First-principles data

With GGA-PBE, we obtain for Fe2Mn2CrB5 [Cmcm, orthorhombic] a largest atomic moment of 1.70 μB, a magnetisation of 1.04 T, a size of the spin polarisation at Fermi level of 16 % and a lead of parallel spins over the best other order of 49 meV per magnetic atom.

With r2SCAN meta-GGA, we obtain for CoNa5O2S [P4/mmm, tetragonal] a largest atomic moment of 1.70 μB, a magnetisation of 0.00 T and a lead of parallel spins over the best other order of -9 meV per magnetic atom.

With GGA-PBE, we obtain for WCoOF6 [Cm, monoclinic] a largest atomic moment of 2.51 μB, a magnetisation of 0.00 T and a lead of parallel spins over the best other order of -28 meV per magnetic atom.

With r2SCAN+U, we obtain for CoVO5As [C2/c, monoclinic] a largest atomic moment of 2.63 μB, a magnetisation of 0.62 T and a lead of parallel spins over the best other order of 2 meV per magnetic atom.

With r2SCAN+U, we obtain for RhMnBa2O6 [P-3m1, trigonal] a largest atomic moment of 2.56 μB, a magnetisation of 0.00 T and a lead of parallel spins over the best other order of -3 meV per magnetic atom.

Calculations on Cr2LiF6 [C2/c, monoclinic] with r2SCAN meta-GGA yield a largest atomic moment of 3.12 μB, a magnetisation of 0.82 T and a lead of parallel spins over the best other order of 2.9 meV per magnetic atom.

Calculations on double perovskite IrCuLa2O6 [P2_1/c, monoclinic] with r2SCAN meta-GGA yield a largest atomic moment of 0.58 μB, a magnetisation of 0.19 T, a size of the spin polarisation at Fermi level of 100 % and a lead of parallel spins over the best other order of 7 meV per magnetic atom. Measurements on IrCuLa2O6 (triclinic double perovskite, P-1) find an ordered moment of 0.69 μB (for Cu, 1.6 K, neutron powder diffraction).

Calculations on Tl4MnS3 [P3m1] with r2SCAN meta-GGA yield a largest atomic moment of 4.10 μB, a magnetisation of 0.00 T and a lead of parallel spins over the best other order of -210 meV per magnetic atom.

With GGA-PBE, we obtain for ZnGd2BaS5 [I4/mcm, tetragonal] a largest atomic moment of 6.88 μB, a magnetisation of 0.00 T and a lead of parallel spins over the best other order of -3 meV per magnetic atom.

Calculations on VTh2N3 [Immm, orthorhombic] with r2SCAN meta-GGA yield a largest atomic moment of 1.25 μB, a magnetisation of 0.00 T, a size of the spin polarisation at Fermi level of 0.0 % and a lead of parallel spins over the best other order of -84 meV per magnetic atom.

Calculations on PdReF6 [R-3] with r2SCAN meta-GGA yield a largest atomic moment of 1.34 μB and a magnetisation of 0.11 T.

Calculations on MnNaP [P4/nmm, tetragonal] with r2SCAN meta-GGA yield a largest atomic moment of 3.95 μB, a magnetisation of 0.00 T and a lead of parallel spins over the best other order of -442 meV per magnetic atom. Experiment gives it an ordered moment of 3.65 μB (PbFCl type, for Mn, extrapolated to 0 K).

Calculations on PdF2-type cobalt(II) fluoride with r2SCAN+U yield a largest atomic moment of 2.66 μB, a magnetisation of 0.00 T and a lead of parallel spins over the best other order of -15 meV per magnetic atom. As measured, CoF2 (rutile, P42/mnm) has an ordered moment of 2.57 μB (powder, for Co, neutron diffraction).

Calculations on TlCoF3 [Pm-3m] with r2SCAN+U yield a largest atomic moment of 2.65 μB, a magnetisation of 0.00 T and a lead of parallel spins over the best other order of -41 meV per magnetic atom.

With r2SCAN+U, we obtain for V2CrO5 [Cc, monoclinic] a largest atomic moment of 2.35 μB, a magnetisation of 0.00 T and a lead of parallel spins over the best other order of -12.3 meV per magnetic atom.

With r2SCAN+U, we obtain for Y2CoRuO6 [P21/c] a largest atomic moment of 2.57 μB, a magnetisation of 0.00 T and a lead of parallel spins over the best other order of -30 meV per magnetic atom. When Y2CoRuO6 (P21/c) is measured, the ordered moment is 1.71 μB (for Co).

Calculations on perovskite RuPbO3 [Pnma, orthorhombic] with r2SCAN meta-GGA yield a largest atomic moment of 1.11 μB, a magnetisation of 0.38 T, a size of the spin polarisation at Fermi level of 97 % and a lead of parallel spins over the best other order of 31 meV per magnetic atom.

With GGA-PBE, we obtain for cubic Laves phase Ir2U a largest atomic moment of 1.41 μB, a magnetisation of 0.00 T, a size of the spin polarisation at Fermi level of 0.0 % and a lead of parallel spins over the best other order of -1 meV per magnetic atom.

Calculations on CsF2 [Pa-3] with r2SCAN meta-GGA yield a largest atomic moment of 0.48 μB, a magnetisation of 0.14 T and a lead of parallel spins over the best other order of 0.0 meV per magnetic atom.

Calculations on HfLiSe2 [P6_3/mmc, hexagonal] with r2SCAN meta-GGA yield a largest atomic moment of 0.36 μB, a magnetisation of 0.13 T, a size of the spin polarisation at Fermi level of 37 % and a lead of parallel spins over the best other order of 1 meV per magnetic atom.

With r2SCAN meta-GGA, we obtain for Pt8RhB [R3m, rhombohedral] a largest atomic moment of 0.25 μB, a magnetisation of 0.12 T, a size of the spin polarisation at Fermi level of 15 % and a lead of parallel spins over the best other order of 1 meV per magnetic atom.

Calculations on Co8Ge [R-3, rhombohedral] with r2SCAN meta-GGA yield a largest atomic moment of 1.97 μB, a magnetisation of 1.71 T, a size of the spin polarisation at Fermi level of 67 % and a lead of parallel spins over the best other order of 211 meV per magnetic atom.

Calculations on WCs2F6 [C2/m, monoclinic] with GGA-PBE yield a largest atomic moment of 0.89 μB, a magnetisation of 0.00 T and a lead of parallel spins over the best other order of -1 meV per magnetic atom.

With r2SCAN meta-GGA, we obtain for V2TcSi [F-43m] a largest atomic moment of 1.85 μB, a magnetisation of 0.51 T, a size of the spin polarisation at Fermi level of 7 % and a lead of parallel spins over the best other order of 36 meV per magnetic atom.